Simulation summary

monoclinic Cd3ZnO4 (space group No. 12); r²SCAN (remark: doubtful: it includes the strain energy of another functional's geometry); ΔEf: -1.28 eV per atom
trigonal InAlPSb (space group No. 156), biaxially strained by -2.4% in the (10-10) plane, cell otherwise fixed; SevenNet-l3i5 (machine-learned potential); E_strained − E_unstrained: 12.48 meV per atom; half-trace of the in-plane stress tensor (compression negative): -3.124 GPa
cubic Al3InN4 (space group No. 221); LDA; K0: 248 GPa
BAl2AsSb2 (space group P3m1); MS2; cell volume per atom: 23.4 Å^3/atom
monoclinic LaY2LuO6 (space group No. 6); MACE-MPA-0+D3(BJ) (machine-learned potential) (remark: without LO-TO splitting); highest optical phonon frequency at Γ: 567 cm⁻¹
rhombohedral Hf3SSe5 (space group No. 146), under biaxial strain of -0.5% in the (0001) plane; r2SCAN+D3(BJ); cell volume per atom: 24.5 Å^3/atom
K4CuAgP2 (space group C2/m); GGA-PBE; hole effective mass (harmonic mean over directions): 1.959 mₑ
cubic Na2AuSn (space group No. 216); r²SCAN; ΔEf: -0.32 eV per atom
WPCl, 2D slab, strained +1% along both in-plane axes; GGA-PBEsol; calculated minimum direct band gap: 0.828 eV
tetragonal Na2MgPbO4 (space group No. 119), pressurized to 3 GPa; GGA-PBEsol; unit-cell edge length a: 4.513 angstrom; length of lattice vector c: 9.098 angstrom; crystal density: 6.121 g/cc; average nearest-neighbor distance ⟨dNN⟩: 2.114 angstrom; average of the 6 shortest interatomic distances from the Mg site: 2.188 angstrom
polar orthorhombic zirconia; HSE03; calculated minimum direct band gap: 5.408 eV [experiment: ZrO2 (monoclinic, P21/c): smallest direct gap = 5.3 eV (electron energy loss spectroscopy)]
rhombohedral GaB3SbAs3 (space group No. 160); PET-OMat-S (machine-learned potential) (remark: without LO-TO splitting); highest optical phonon frequency at Γ: 632 cm⁻¹
orthorhombic WTiO4 (space group No. 65), uniaxially strained by +3% along [001], zero transverse strain; GGA-PBE; calculated energy gap: 0.00 eV
tetragonal Ta2ZrC3 (space group No. 139); PET-MAD-S 1.6 (machine-learned potential); cell volume per atom: 11.7 Å^3/atom
orthorhombic HfTiSi4 (space group No. 38), uniaxial strain ε = +1% along [100]; GGA-PBEsol; cell volume per atom: 15.0 Å^3/atom
trigonal AuSbSn2 (space group No. 164); PET-OMat-S (machine-learned potential); elastic tensor component C44: 13.07 GPa; Poisson's ratio νH in the Hill approximation: 0.419; polycrystalline longitudinal sound velocity: 2.379 km s⁻¹; polycrystalline transverse sound velocity: 0.888 km s⁻¹; Debye temperature ΘD from the average sound velocity: 99.25 K
hexagonal SbIn2As3 (space group No. 187); LDA; average DOS within approximately ±0.2 eV of the Fermi level: 0.480 states/eV per atom
tetragonal YInGeMoS8 (space group No. 119); GGA-PBEsol; ΔEf: -0.59 eV per atom
rhombohedral ReSSe (space group No. 160); PBE+D3(BJ); crystal density: 9.231 g/cc; average nearest-neighbor distance ⟨dNN⟩: 2.436 angstrom; unit-cell edge length a: 3.127 angstrom; length of lattice vector c: 18.94 angstrom; average of the 6 shortest interatomic distances from the Re site: 2.472 angstrom
trigonal MgCd2ZnTe4 (space group No. 156); GGA-PBEsol; calculated energy gap: 0.96 eV
NaMn3O2F6 (space group P21/c); PBE+U; magnetic moment per atom: 1.00 μB per atom
Pb2ZrTiO6 (space group I4mm), +2% biaxial strain in the (001) plane; SCAN (remark: doubtful); effective mass of electrons: 0.94 mₑ
trigonal GeZr2O6 (space group No. 164), at the lattice parameters of HfZr2O6; GGA-PBE; hole effective mass (harmonic mean over directions): 0.998 mₑ
tetragonal Cu2InAlTe4 (space group No. 82), uniaxial strain ε = +1.2% along [110]; GGA-PBEsol; hole effective mass (harmonic mean over directions): 0.144 mₑ; E_strained − E_unstrained: 0.743 meV per atom; longitudinal stress in uniaxial tension (+) or compression (−): 0.751 GPa
orthorhombic indium monosulfide, relaxed from the Pnnm structure; GGA-PBE; calculated minimum direct band gap: 1.607 eV [experiment: smallest direct gap = 2.58 eV (orthorhombic, single crystal, 10 K, optical absorption)]
Nb3CN (space group R3m), on the lattice of Zr3CN; GGA-PBE; calculated energy gap: 0.00 eV
cubic CaTiO3 (space group Pm-3m); r²SCAN; unit-cell edge length a: 3.852 angstrom; crystal density: 3.949 g/cc; average nearest-neighbor distance ⟨dNN⟩: 2.086 angstrom [experiment: a = 3.81 Å (perovskite (E2_1), indexed as cubic perovskite type); CaTiO3 (Pnma): density = 4 g/cm³]
chalcopyrite magnesium silicon nitride (space group No. 122); vdW-DF-cx; ΔEf: -1.42 eV per atom
InGaN2 (space group R3m), +0.75% biaxial strain in the (0001) plane; PET-OMat-S (machine-learned potential); cell volume per atom: 14.1 Å^3/atom
SrH2 (space group P42/mnm); LDA; crystal density: 2.665 g/cc; average nearest-neighbor distance ⟨dNN⟩: 2.375 angstrom; unit-cell edge length a: 5.315 angstrom; length of lattice vector c: 3.954 angstrom; average of the 6 shortest interatomic distances from the Sr site: 2.400 angstrom [experiment: SrH2 (orthorhombic, Pnma): density = 3.26 g/cm³]
Hf2ZrMoN4 (space group P4mm); GGA-PBE; ΔEf: -1.36 eV per atom
monoclinic Sc2In3AlN6 (space group No. 8); LDA; hole effective mass (harmonic mean over directions): 0.540 mₑ